Calculated properties

* Ga3Se2S in Cm: PBE+D3(BJ) mean electron effective mass 0.14 electron masses
* SrI2 in Pnma, +1.5% axial strain along [100] at fixed cross-section: GGA-PBE mean distance to the nearest neighbour 3.357 Å, shortest distance from Sr to its first shell of neighbours 3.332 Å, longest distance from Sr to its first shell of neighbours 3.568 Å
* IrRuCr6N2 in P4/mmm, +3% biaxial strain parallel to (001), zero out-of-plane strain: GGA-PBE density of states within about 0.2 eV of the Fermi level 1.391 states/eV per atom, energy relative to the unstrained cell 39.48 meV/atom, mean in-plane stress, positive in tension 17.80 GPa
* SbGa3N4 in Pm: GGA-PBE mean distance from the Sb site to its 4 nearest neighbours 2.267 Å
* NaGa4 in I4/mmm: r2SCAN meta-GGA (remark: without LO-TO splitting) highest zone-center phonon frequency 255 cm⁻¹
* Zn3O2S in Imm2, 12 GPa: GW (G0W0 from PBE) theoretical smallest direct gap 1.869 eV
* ordered W0.5Mo0.5S1.5Se0.5, 2D sheet: HSE06 hybrid DFT theoretical band gap 2.31 eV
* 4H-ZnS in P63mc, -4.5% biaxial strain in the (0001) plane: PET-MAD-S 1.6+D3(BJ) (machine-learned potential) volume 18.1 Å³ per atom [experimental value: unstrained ZnS (4-layer polytype, P63mc): volume = 19.81 Å³/atom (diffraction)]
* VK3O4 in I-42m, 4 GPa: AM05 theoretical band gap 3.83 eV
* Be3HgS2Se2 in Pmm2, (010) in-plane biaxial strain of +2%: PET-OMAD-S (machine-learned potential) volume 18.4 Å³ per atom
* IrRu in Cmmm: GGA-PBE theoretical band gap 0.00 eV
* YScInN3 in P3m1: GGA-PBE mean electron effective mass 0.48 electron masses
* AlGa2AuP4 in Pm: PET-OMat-S (machine-learned potential) lowest optical phonon at the zone centre (negative if imaginary) 61.21 cm⁻¹
* ordered Mg0.5Zn0.5O in Pm, [001], [010] shear strain component = +0.75%: GGA-PBEsol theoretical smallest direct gap 1.571 eV [experimental value: Mg0.5Zn0.5O (alloy, P63mc): band gap = 4.5 eV (film)]
* Co5Ir in Cmmm, -2% [100] uniaxial strain: GGA-PBEsol density of states within about 0.2 eV of the Fermi level 1.428 states/eV per atom, spin polarisation near the Fermi level -28.13 %, largest spin moment on one atom 1.530 μB, energy relative to the unstrained cell 2.630 meV/atom, uniaxial stress, positive in tension -3.823 GPa
* MnInO3 in P6_3/mmc, ↑↓↑↓ spin stacking of (0001) planes: HSE03 theoretical band gap 0.00 eV
* rock-salt AgCl in Fm-3m, (110) in-plane biaxial strain of -3%: PBE0@PBE theoretical smallest direct gap 5.167 eV [experimental value: unstrained AgCl (Fm-3m): smallest direct gap = 5.1 eV (roughly, at an unstated temperature, from the absorption edge)]
* AlBNAs in Pmm2: LAK theoretical band gap 0.00 eV
* ordered MoS0.5Se1.5 in P3m1: GGA-PBEsol (remark: doubtful: it includes the strain energy of another functional's geometry) formation energy -0.81 eV per atom
* chalcopyrite CuGaTe2 in I-42d: GGA-PBEsol formation energy -0.24 eV per atom [experimental value: formation enthalpy = -168.2 kJ/mol]
* ZrHf3O8 in C222: r2SCAN meta-GGA (remark: doubtful: it includes the strain energy of another functional's geometry) formation energy -3.75 eV per atom
* Al2Ag2Li in P4/nmm: PBE+D3(BJ) (remark: doubtful) density of states within about 0.2 eV of the Fermi level 0.403 states/eV per atom
* ordered Zr0.5Ti0.5O2 in I-4m2, +4.5% biaxial strain parallel to (001), zero out-of-plane strain: WC energy relative to the unstrained cell 63.88 meV/atom, mean in-plane stress, positive in tension 15.88 GPa
* anatase-type SnO2 in I41/amd: GGA-PBEsol volume 13.7 Å³ per atom [experimental value: SnO2 (P42/mnm): volume = 11.92 Å³/atom (diffraction)]
* cubic ScN, (001) in-plane biaxial strain of +2%: GGA-PBE volume 11.9 Å³ per atom [experimental value: unstrained ScN (Fm-3m): volume = 11.46 Å³/atom (diffraction)]
* CdPbI4 in P4/mmm: GGA-PBE density 5.761 g/cm³, mean distance to the nearest neighbour 3.357 Å, lattice constant a 5.509 Å, lattice constant c 7.856 Å, mean distance from the I site to its 10 nearest neighbours 3.697 Å
* WMo3Ni4 in P-6m2: DFT-LDA density of states within about 0.2 eV of the Fermi level 1.009 states/eV per atom
* Ba2ZrHfO6 in Fm-3m: optB88-vdW (remark: doubtful: it includes the strain energy of another functional's geometry) formation energy -3.85 eV per atom
* Hf2TaTiSi4 in Pm: SevenNet-0 (machine-learned potential) lowest optical phonon at the zone centre (negative if imaginary) 76.12 cm⁻¹
* SnIn2Ag3 in P4/mmm: MACE-MPA-0 (machine-learned potential) volume 21.7 Å³ per atom
* InYN2 in P4/nmm, +1.6% axial strain along [110] at fixed cross-section: GGA-PBE theoretical band gap 0.74 eV
* Zr2NiKF11 in P-1: PBE+U largest spin moment on one atom 1.860 μB